Simulation summary

1. rhombohedral Na2SrGeS4 [R3c]: HSEsol calculated energy gap 3.82 eV [experimental value: band gap = 3.8 eV (powder, optical absorption edge)]
2. lacunar spinel GaV4Se8 [F-43m]: PBE0 calculated energy gap 1.56 eV [experimental value: band gap = 0.17 eV (cubic lacunar spinel, single crystal, 300 K, infrared reflectivity)]
3. baddeleyite-type HfO2: BEEF-vdW calculated energy gap 4.12 eV [experimental value: band gap = 5.8 eV (monoclinic)]
4. orthorhombic YFeO3 [Pnma]: BLYP calculated energy gap 0.55 eV [experimental value: band gap = 2.6 eV]
5. monoclinic K3SmAs2S8 [C2/c], at the r2SCAN+rVV10 geometry: G0W0 from HSE06 (remark: 4f levels left out) calculated energy gap 3.82 eV [experimental value: band gap = 2.2 eV (UV/vis/NIR spectroscopy)]
6. rutile MnF2 [P42/mnm]: PBEsol calculated energy gap 2.02 eV [experimental value: band gap = 9.0 eV (rutile)]
7. rock-salt GdAs: HSEsol calculated energy gap 0.00 eV
8. cubic Rb2TeI6, at the r2SCAN+rVV10 geometry: G0W0 from PBE calculated energy gap 2.00 eV [experimental value: Rb2TeI6 (P4/mnc): optical gap = 1.46 eV (300 K, diffuse reflectance)]